With mBJ, we obtain for Sr3WO6 (space group Fm-3m) (on the lattice of Ba3WO6) a CBM effective mass of 1.14 m_e.
Calculations on ZrAuSn (space group Pnma) with r²SCAN yield a volume of 20.7 A^3/atom.
With HSE, we obtain for Mn$_2$Hg$_2$S$_3$Te (space group Pmmm) (remark: not the ground state; doubtful: it includes the strain energy of another functional's geometry) an E$_f$ of -0.43 eV/atom.
With r²SCAN, we obtain for Nb$_3$WTi$_2$C$_6$ (space group P$\bar{3}$m1) a volume of 10.7 A^3/atom.
With HSE, we obtain for Y$_2$ZnSnO$_6$ (space group C2/m) a volume of 12.5 A^3/atom.
Calculations on Pt$_5$Ni$_2$Ge$_4$ (space group P3m1) with r²SCAN yield a volume of 15.5 A^3/atom.
With OFR2, we obtain for AuAlTi2O6 (space group P4/mmm) (remark: doubtful: the average over energy may be far from the value at the Fermi level itself, and can even change the other way) a DOS within ~0.2 eV of E$_F$ of 0.221 states/eV per atom.
Calculations on CoMnVS$_4$ (space group Cm) (all spins aligned parallel) with GGA-PBEsol yield a net spin moment of 0.16 Bohr magnetons per atom.
Calculations on Mg$_2$Mn$_2$S$_3$Se (space group Cm) (under uniaxial strain of +3% in the [001] direction, other dimensions fixed) with r²SCAN yield a hole effective mass (harmonic mean over directions) of 0.955 m_e, a largest single-site spin moment (m$_{max}$) of 4.378 Bohr magnetons, a ΔE vs. the undeformed cell of 6.016 meV/atom and a uniaxial stress (+ tensile, − compressive) of 2.749 GPa.
With GGA-PBEsol, we obtain for Ba6Tc2N6O (space group R-3) a volume of 21.1 A^3/atom.
Calculations on Bi$_3$SbSeTe$_5$ (space group Pm) with HSEsol yield a calculated direct band gap of 0.519 eV.
With PET-OMat-S (machine-learned potential), we obtain for VAu$_5$As (space group P4/mmm) (remark: not the ground state) an E$_f$ of 0.11 eV/atom.
Calculations on HgZn$_4$S$_2$Te$_3$ (space group Cm) with HSE yield a volume of 26.2 A^3/atom.
With GGA-PBEsol, we obtain for Fe$_3$PdPtNi$_7$ (space group Pmmm) an E$_f$ of -0.06 eV/atom.
Calculations on CuNbO3 (space group P21/c) (+1.6% biaxial strain in the (100) plane, other dimensions held) with r²SCAN yield a calculated direct band gap of 0.919 eV. As measured, unstrained CuNbO3 (C2/m) has a smallest direct gap of 2.09 eV (powder, diffuse reflectance).
Calculations on HfTa$_2$S$_2$Se$_4$ (space group P3m1) with rev-vdW-DF2 yield a DOS within ~0.2 eV of E$_F$ of 0.627 states/eV per atom.
With GGA-PBEsol, we obtain for Mn$_4$GeC$_2$As (space group P$\bar{6}$m2) a DOS within ~0.2 eV of E$_F$ of 0.611 states/eV per atom, a spin polarization around the Fermi energy of -28.62 %, a largest single-site spin moment (m$_{max}$) of 1.784 Bohr magnetons, a magnetocrystalline anisotropy per atom (positive favours an easy axis over an easy plane) of -0.016 meV/atom, a uniaxial magnetocrystalline anisotropy constant K$_u$ (positive for easy axis) of -0.236 MJ/m³ and a m$_L$ (most magnetic element) of 0.004 Bohr magnetons.
With HSE, we obtain for CsCrSO6 (space group P312) (spins 120° spiral) a largest single-site spin moment (m$_{max}$) of 1.226 Bohr magnetons and a relative energy (ferromagnetic start = 0) of -3.997 meV per Cr atom.
With optB88-vdW, we obtain for BeK2F4 (space group I-42m) a hole effective mass (harmonic mean over directions) of 6.955 m_e.
With LDA, we obtain for tetragonal lead(II) oxide (ε_[100] = -1%, uniaxial) a CBM effective mass of 0.30 m_e.
With CHGNet 0.3.0+D3(BJ) (machine-learned potential), we obtain for Cd$_4$S$_3$Se (space group Pm) (+3% shear deformation between [100] and [001]) a ΔE vs. the undeformed cell of 0.421 meV/atom and a shear stress of 0.162 GPa.
Calculations on MgZn$_3$Se$_4$ (space group Cc) with r²SCAN yield a hole effective mass (harmonic mean over directions) of 0.369 m_e and a total energy with respect to the Cm configuration with 42% unlike-atom pairs of -1.218 meV/atom.
With revTPSS, we obtain for MgHg$_2$Be$_2$S$_5$ (space group I$\bar{4}$m2) a CBM effective mass of 0.19 m_e.
Calculations on Mo$_3$Co$_3$Pt$_2$ (space group Pmm2) with HSE yield a DOS within ~0.2 eV of E$_F$ of 0.538 states/eV per atom, a spin polarization around the Fermi energy of -14.31 % and a largest single-site spin moment (m$_{max}$) of 2.267 Bohr magnetons.